Simulation summary

| Formula | Symmetry | Case | Functional | Remark | Result | experimental value |
|---|---|---|---|---|---|---|
| cubic LiPdZn₂ | Fm3̄m | at 5 GPa | PBEsol | - | bulk modulus B0 127 GPa | - |
| HfSn3O8 | Pmmm | at 3 GPa | PBEsol | - | largest O–ligand distance in the first coordination shell 2.202 angstrom; ΔV/V0 -1.288 % | - |
| monoclinic lanthanum yttriate | Cm | +1% biaxial strain in the (001) plane | PBE | - | computed direct gap Eg,dir 3.688 eV | - |
| spinel magnesium scandium selenide | - | - | HSE06 | - | computed direct gap Eg,dir 2.029 eV | band gap = 2.3 eV (powder, optical absorption) |
| HfZrSe4 | - | sheet | PBE | - | computed electronic band gap 0.42 eV | - |
| trigonal Sn₅SiGe₆ | P3m1 | -1% biaxial strain in the (11-20) plane | HSEsol | doubtful: the k-points may have missed a band edge, or a crossing of bands | computed electronic band gap 0.16 eV | - |
| diantimony tritelluride | - | two-dimensional (2D) nanosheet | r2SCAN | - | electron affinity (EA) 4.27 eV | - |
| trigonal MgCdNF | P3m1 | - | PET-OMat-S (machine-learned potential) | - | volume 16.0 Å³ per atom | - |
| rhombohedral Na₂Li₂SSe | R3m | - | PBE | - | enthalpy of formation -1.13 eV per atom | - |
| tetragonal strontium magnesium tetrafluoride | P4/nmm | - | PBEsol | doubtful: the cell is unstable against strain in DFT | C11 99.07 GPa; C12 102.8 GPa; C13 49.13 GPa; C33 206.8 GPa; C44 -1344 GPa | - |
| GaAl2Sb3 | Cc | - | PBEsol | - | calculated density 4.653 g/cm^3; avg. NN distance rNN 2.656 angstrom; a-axis length 7.532 angstrom; cell parameter along the b axis 13.05 angstrom; unit cell dimension c 7.532 angstrom; angle between the a and c axes of the conventional cell 109.4 deg | - |
| Cs2Cu2TiSe4 | P42/mcm | - | PBEsol | - | computed direct gap Eg,dir 1.582 eV | - |
| rhombohedral Zn₂SeTe | R3m | +2% uniaxial strain along [0001] | Stillinger-Weber (force field) | - | energy difference ΔE with respect to the unstrained lattice 3.007 meV atom⁻¹; σ_uniaxial (tensile > 0) 1.823 GPa | - |
| tetragonal NaMgAs | P4/nmm | -1.5% uniaxial strain along [001] | LDA+SOC | - | computed direct gap Eg,dir 0.760 eV | - |
| trigonal Co₃Cu₂ | P3̄m1 | +2.4% uniaxial strain along [0001] | PBEsol | - | electronic density of states near the Fermi level (within about 0.2 eV) 0.708 states/eV per atom; spin polarization near EF -51.81 %; largest local spin magnetic moment μ_spin 1.569 μB; energy difference ΔE with respect to the unstrained lattice 5.503 meV atom⁻¹; σ_uniaxial (tensile > 0) 7.036 GPa | - |
| hexagonal Hf₃P₂S₃ | P6̄2m | - | r²SCAN+rVV10 | - | electronic density of states near the Fermi level (within about 0.2 eV) 0.124 states/eV per atom | - |
| CsBa2Co2F9 | R3m | - | PBE+U | - | computed k-mesh bandgap (can be wider than the actual bandgap, values under 0.1 eV given as 0) 3.51 eV | - |
| orthorhombic CsFeS₂ | Immm | - | r²SCAN+rVV10 | doubtful | effective mass of electrons 4.64 m_0 | - |
| rhombohedral WMoB₄ | R3̄m | - | PBEsol | - | enthalpy of formation -0.44 eV per atom | - |
| hexagonal SbBN₂ | P6̄m2 | - | LDA | - | enthalpy of formation 1.13 eV per atom | - |
| GeSi3O8 | Pmmm | +0.75% shear strain between [001] and [100] | SevenNet-l3i5 (machine-learned potential) | - | lowest optical phonon frequency at Γ (imaginary shown as negative) 191.3 cm⁻¹ | - |
| monoclinic TaMo₃CN | Cm | +2.25% biaxial strain in the (001) plane | PBEsol | - | computed electronic band gap 0.00 eV | - |
| rhombohedral K₂ZnC₂O₆ | R3̄m | - | MACE-MPA-0 (machine-learned potential) | doubtful: the cell is unstable against strain in DFT | C11 116.2 GPa; C12 81.53 GPa; C13 21.72 GPa; C33 39.46 GPa; C44 -1.22 GPa | - |
| Zn4SSe2Te | P3m1 | - | PBEsol | - | θD^el 268.7 K | - |